First-principles data

[DFT-PBEsol] tetragonal InLiO2, biaxial ε∥ = +2%, (001) plane (remark: doubtful): hole effective mass mh* harmonically averaged over directions = 1.355 m_e
[optB86b-vdW] ScCdGe (P63mc) (remark: doubtful: it includes the strain energy of another functional's geometry): E_f = -0.36 eV per atom
[PET-MAD-S 1.6 (machine-learned potential)] omega-phase Ti, +0.75% shear deformation between [11-20] and [0001]: energy relative to the unstrained structure = 0.193 meV atom⁻¹, shear stress = 0.422 GPa
[DFT-PBE] L10 CuPd (P4/mmm) (remark: doubtful: the cell and its end members may not have kept one structure): enthalpy of mixing ΔH_mix with respect to pure Fm-3m palladium and Fm-3m copper = -119.3 meV atom⁻¹
[RPBE] 3C-SiC, biaxial ε∥ = +1.5%, (110) plane: average volume per atom = 10.9 Å³ per atom [experiment: unstrained SiC (F-43m): volume = 10.35 Å³/atom (diffraction)]
[DFT-PBEsol] Lu (P63/mmc, hexagonal): average volume per atom = 27.5 Å³ per atom [experiment: volume = 29.69 Å³/atom (diffraction)]
[DFT-r2SCAN] AlGaP2 (P3m1, trigonal), biaxial ε∥ = +2%, (0001) plane: average volume per atom = 21.2 Å³ per atom
[PET-OMAD-S (machine-learned potential)] LaKO2 (R-3m, rhombohedral): compression modulus = 98 GPa
[DFT-PBEsol] WV2CN2 (P3m1, trigonal): average volume per atom = 9.1 Å³ per atom
[DFT-PBEsol] γ-AgMgSb, 3 GPa: unit-cell edge length a = 6.385 angstrom, mass per unit volume = 6.481 g/cm^3, mean nearest-neighbor separation = 2.765 angstrom, shortest bond length from Mg to its first coordination sphere = 2.765 angstrom, longest center-to-vertex distance in the Mg coordination polyhedron = 2.765 angstrom, dilatation ΔV/V = -3.963 %
[DFT-PBEsol] gamma AlTi: (ρλ)_ab = 8.088 10⁻¹⁶ Ω m², c-axis resistivity–mean free path product = 10.15 10⁻¹⁶ Ω m²
[DFT-PBEsol] GaAlF6 (R-3, rhombohedral) (remark: doubtful): Poisson's ratio from the Hill-averaged bulk and shear moduli = 0.035
[DFT-PBEsol] GeSi3 (P3m1, trigonal): average volume per atom = 20.7 Å³ per atom
[DFT-PBEsol] B2 RuZr, 8 GPa: theoretical E_gap = 0.00 eV
[DFT-PBEsol] CdMgS2 (P3m1, trigonal): mass per unit volume = 3.523 g/cm^3, mean nearest-neighbor separation = 2.474 angstrom, unit-cell edge length a = 4.079 angstrom, cell length c = 13.14 angstrom, average distance from the S site to its 4 nearest neighbors = 2.487 angstrom
[DFT-r2SCAN] MoTiGe (P3m1, trigonal): minimum optical phonon frequency ω_min at the Γ point (imaginary modes negative) = 138.3 cm^-1
[DFT-PBEsol] PbCaLi2O4 (I-42m, tetragonal): average volume per atom = 12.3 Å³ per atom
[DFT-PBE] Zr3TiN4 (Pm-3m): density of states N(E) averaged over approximately EF ± 0.2 eV = 0.400 states/eV per atom
[DFT-PBEsol] delafossite AlCuO2 (R-3m, rhombohedral), 6 GPa: dilatation ΔV/V = -3.192 %
[PET-OMat-S (machine-learned potential)] GaAl2ScN4 (R-3m, rhombohedral) (remark: without LO-TO splitting): maximum zone-center phonon frequency (no LO-TO splitting) = 735 cm^-1
[PET-OMat-S (machine-learned potential)] Zn2HgSSe2 (I-4m2): GH = 23.80 GPa, VRH Young's modulus = 62.26 GPa, elastic stiffness coefficient c11 = 89.25 GPa, elastic stiffness coefficient c12 = 26.36 GPa, elastic stiffness coefficient c13 = 45.05 GPa, elastic stiffness coefficient c33 = 75.22 GPa
[PET-MAD-S 1.6 (machine-learned potential)] WRuN (P4/nmm, tetragonal): minimum optical phonon frequency ω_min at the Γ point (imaginary modes negative) = 77.46 cm^-1
[DFT-PBEsol] CaSrS2 (P4/mmm, tetragonal): mass per unit volume = 3.240 g/cm^3, mean nearest-neighbor separation = 2.907 angstrom, average nearest-neighbor distance around Sr (CN = 6) = 2.908 angstrom, average nearest-neighbor distance around Ca (CN = 6) = 2.908 angstrom
[HSE06@PBE] BN (F-43m, cubic), ε_[110] = -1.5%, uniaxial: theoretical E_gap = 5.73 eV [experiment: unstrained BN (cubic, F-43m): band gap = 6.36 eV]